Computed values

ZrMoTe4 (P2/m) / rVV10 / lattice constant a: 6.566 Å / lattice constant b: 3.799 Å / lattice constant c: 6.810 Å / density: 6.820 g/cm³ / mean distance to the nearest neighbour: 2.831 Å / β of the conventional cell: 90.40 °
w-BN (P63mc) / DFT-PBEsol / lattice constant a: 2.542 Å / lattice constant c: 4.205 Å / density: 3.502 g/cm³ / mean distance to the nearest neighbour: 1.560 Å [experiment: a = 2.55, c = 4.213 Å (w-BN, 298 K, X-ray structural analysis), density = 3.48 g/cm³ (wurtzite, 300 K)]
SnSi3Ge4 (P-43m), -1% biaxial strain in the (001) plane / DFT-PBEsol / volume: 22.6 Å³ per atom
Na2TaNbO6 (R3) / DFT-PBE / elastic constant C33: 196.3 GPa / elastic constant C44: 43.27 GPa
potassium hexaiodorhenate (Fm-3m) / AM05 / largest spin moment on one atom: 2.003 μB
MnAgGe (I4/mmm) / DFT-PBE / calculated band gap: 0.00 eV
GeSi5N8 (Pm), -2% biaxial strain in the (001) plane / DFT-PBEsol / hole mass (harmonic mean over directions): 1.224 m_e / mean in-plane stress, positive in tension: -9.222 GPa
YGe2SbTe5 (P3m1), +2.4% uniaxial strain along [0001], other dimensions held / DFT (LDA) / calculated smallest direct gap: 0.575 eV
alpha-cristobalite SiO2 (P41212) / PET-OMAD-S (machine-learned potential) / volume: 14.9 Å³ per atom [experiment: volume = 14.27 Å³/atom (diffraction)]
InGa2BP4 (P3m1) / MACE-MPA-0 (machine-learned potential) / volume: 20.0 Å³ per atom
iron selenide (P63/mmc), at 3 GPa / DFT-PBEsol / calculated band gap: 0.00 eV
face-centered cubic ruthenium / DFT-PBE / bulk modulus: 307 GPa [experiment: Ru (hcp, P63/mmc): bulk modulus = 323.4 GPa (powder, 300 K, XRD compression curve to 151 GPa)]
ordered Hf0.5Ti0.5O2 (I-4m2), sheared by +1.5% between the [110] and [001] axes / DFT-PBE (remark: doubtful) / hole mass (harmonic mean over directions): 2.574 m_e
LaRh3B (Pm-3m), +0.75% uniaxial strain along [001] / DFT-PBEsol / lowest optical phonon at the zone centre (negative if imaginary): 90.06 cm⁻¹
Fe2Mo (P63/mmc), +1% uniaxial strain along [11-20] / DFT-PBE (remark: doubtful) / density of states within about 0.4 eV of the Fermi level: 1.169 states/eV per atom / spin polarisation near the Fermi level: 10.65 % / largest spin moment on one atom: 1.396 μB / energy relative to the unstrained cell: 1.344 meV/atom / uniaxial stress, positive in tension: 3.592 GPa
NbAlN2 (P-3m1), under biaxial strain of -2.4% in the (0001) plane / MACE-MPA-0 (machine-learned potential) / volume: 9.5 Å³ per atom
zinc-blende indium arsenide, under biaxial strain of -2% in the (001) plane / DFT-PBE (remark: without LO-TO splitting) / highest zone-center phonon frequency: 207 cm⁻¹ [experiment: unstrained InAs (F-43m): highest zone-centre phonon = 221.8 cm⁻¹ (polycrystal, 295 K, micro-Raman)]
Co3NiSiPb (P3m1), uniaxially strained by -0.5% along [0001] / DFT-PBEsol / net magnetic moment: 0.38 μB per atom
Y2OSeTe (R3m), at the lattice parameters of Bi2OSeTe / PBE+D3(BJ) / mean distance to the nearest neighbour: 2.677 Å / mean distance from the Y site to its first shell of neighbours: 2.743 Å
SrPbTi2O6 (P4/mmm), under biaxial strain of +0.75% in the (001) plane / revTPSS / volume: 12.4 Å³ per atom
TaV4Si3 (I4/mcm) / revTPSS / volume: 13.5 Å³ per atom
Ta2VCN2 (Amm2) / AM05 / density of states within about 0.2 eV of the Fermi level: 0.208 states/eV per atom
zirconium monosilicide (Cmmm), at the lattice parameters of TiSi / MACE-MPA-0 (machine-learned potential) (remark: without LO-TO splitting) / highest zone-center phonon frequency: 463 cm⁻¹
HfTiZr2O8 (I-42m) / DFT-r2SCAN (remark: without LO-TO splitting) / highest zone-center phonon frequency: 751 cm⁻¹
zinc-blende tin antimonide / vdW-DF-cx / volume: 39.3 Å³ per atom [experiment: SnSb (Fm-3m): volume = 28.79 Å³/atom (diffraction)]
ordered AlP0.25As0.75 (Pmm2) / RPBE (remark: doubtful) / hole mass (harmonic mean over directions): 0.261 m_e
Ag5InSnSb (Pmm2), under biaxial strain of +1.5% in the (001) plane / DFT-PBE / density of states within about 0.2 eV of the Fermi level: 0.289 states/eV per atom
Fe2Co4InSi (R-3m) / MACE-MPA-0 (machine-learned potential) (remark: without LO-TO splitting) / highest zone-center phonon frequency: 364 cm⁻¹
Mg2AsCl (P3m1), under biaxial strain of +1.2% in the (0001) plane / HSE06@PBE / calculated band gap: 2.08 eV
PbGe7 (P3m1) / DFT-PBE / volume: 26.1 Å³ per atom
HfRu2IrO8 (Pmmm) / DFT-PBE / longest distance from Ir to its first shell of neighbours: 2.027 Å
MnS (R-3m), +0.8% uniaxial strain along [0001] / DFT-PBE / net magnetic moment: 0.00 μB per atom